First-principles data

Co$_{2}$La$_{2}$Mg (#127)
functional: OFR2
mean density of states in a window of roughly ±0.2 eV centred on E$_{F}$: 1.066 states/eV per atom

(11$\bar{2}$0)-oriented Ga$_{5}$Sr surface (#191), film 4.6 angstroms in thickness
functional: r²SCAN
remark: doubtful
mean density of states in a window of roughly ±0.2 eV centred on E$_{F}$: 0.382 states/eV per atom

(100)-oriented Ag$_{3}$Hf surface (#129), film 6.4 angstroms in thickness
functional: r²SCAN
mean density of states in a window of roughly ±0.2 eV centred on E$_{F}$: 0.548 states/eV per atom

NbWMo4 (Cmm2), (010) surface, 6.7 Å film
functional: HSE12s+SOC
mean density of states in a window of roughly ±0.2 eV centred on E$_{F}$: 0.680 states/eV per atom

Ca2Mg3Zn (P63/mmc), (10-10) surface, 15.9 Å film
functional: r²SCAN
mean density of states in a window of roughly ±0.2 eV centred on E$_{F}$: 0.631 states/eV per atom

(010)-oriented CuGe$_{2}$P$_{3}$ surface (#44), film 11.3 angstroms in thickness
functional: rev-vdW-DF2
mean density of states in a window of roughly ±0.2 eV centred on E$_{F}$: 0.157 states/eV per atom

(11$\bar{2}$0)-oriented AuYSi surface (#186), film 10.6 angstroms in thickness
functional: HSE06
mean density of states in a window of roughly ±0.2 eV centred on E$_{F}$: 0.201 states/eV per atom

Cu$_{2}$Mg$_{2}$Ca (#36)
functional: LDA
remark: doubtful
mean density of states in a window of roughly ±0.2 eV centred on E$_{F}$: 0.482 states/eV per atom

ZrNi$_{2}$Ge$_{2}$ (#139)
functional: r²SCAN
mean density of states in a window of roughly ±0.2 eV centred on E$_{F}$: 0.573 states/eV per atom

(100)-oriented Y$_{5}$SiSe$_{5}$ surface (#12), film 18.2 angstroms in thickness
functional: HSE06
mean density of states in a window of roughly ±0.2 eV centred on E$_{F}$: 0.265 states/eV per atom

(100)-oriented Ca$_{3}$Sr$_{2}$Ba$_{2}$ surface (#2), film 7.7 angstroms in thickness
functional: HSE06
mean density of states in a window of roughly ±0.2 eV centred on E$_{F}$: 1.201 states/eV per atom

(001)-oriented Sn$_{2}$AgAu surface (#11), film 21.1 angstroms in thickness
functional: HSE06
remark: doubtful
mean density of states in a window of roughly ±0.2 eV centred on E$_{F}$: 0.325 states/eV per atom

Ta2Pd (P4/nmm), (001) surface, 9.3 Å film
functional: MS1
mean density of states in a window of roughly ±0.2 eV centred on E$_{F}$: 1.162 states/eV per atom

(101)-oriented AuPt surface (#129), film 10.6 angstroms in thickness
functional: HSE06
mean density of states in a window of roughly ±0.2 eV centred on E$_{F}$: 0.412 states/eV per atom

Ta8Sn (I4/mmm), (110) surface, 13.9 Å film
functional: r²SCAN
mean density of states in a window of roughly ±0.2 eV centred on E$_{F}$: 0.990 states/eV per atom

Sc3RhCo2Ge3 (Amm2), (010) surface, 11.0 Å film
functional: GGA-PBEsol
mean density of states in a window of roughly ±0.2 eV centred on E$_{F}$: 0.827 states/eV per atom

(100)-oriented FeLaCN surface (#129), film 7.2 angstroms in thickness
functional: r²SCAN
mean density of states in a window of roughly ±0.2 eV centred on E$_{F}$: 0.497 states/eV per atom

(100)-oriented Ru$_{2}$YbSi$_{2}$ surface (#139), film 4.1 angstroms in thickness
functional: BEEF-vdW
remark: doubtful
mean density of states in a window of roughly ±0.2 eV centred on E$_{F}$: 0.651 states/eV per atom

CoMnGe (#194)
functional: PBEsol+SOC
mean density of states in a window of roughly ±0.2 eV centred on E$_{F}$: 0.792 states/eV per atom
largest single-site spin moment (m$_{max}$): 2.487 μB
maximum absolute local orbital moment: 0.021 μB
experiment: ordered moment = 2.4 μB (hexagonal Ni2In-type, for Mn, NMR)

(101)-oriented In$_{2}$Ni$_{4}$Sr surface (#140), film 8.3 angstroms in thickness
functional: HSE06
mean density of states in a window of roughly ±0.2 eV centred on E$_{F}$: 0.444 states/eV per atom

(100)-oriented Zn$_{5}$Cu$_{4}$Ba$_{2}$ surface (#12), film 15.3 angstroms in thickness
functional: HSE06
mean density of states in a window of roughly ±0.2 eV centred on E$_{F}$: 0.407 states/eV per atom

(110)-oriented SnNbTiHf surface (#99), film 7.4 angstroms in thickness
functional: HSE06
mean density of states in a window of roughly ±0.2 eV centred on E$_{F}$: 0.687 states/eV per atom

(110)-oriented MoV surface (#221), film 12.9 angstroms in thickness
functional: GGA-PBEsol
mean density of states in a window of roughly ±0.2 eV centred on E$_{F}$: 0.879 states/eV per atom

Nb$_{6}$Ti$_{2}$Zr (#12)
functional: HSE06
mean density of states in a window of roughly ±0.2 eV centred on E$_{F}$: 1.188 states/eV per atom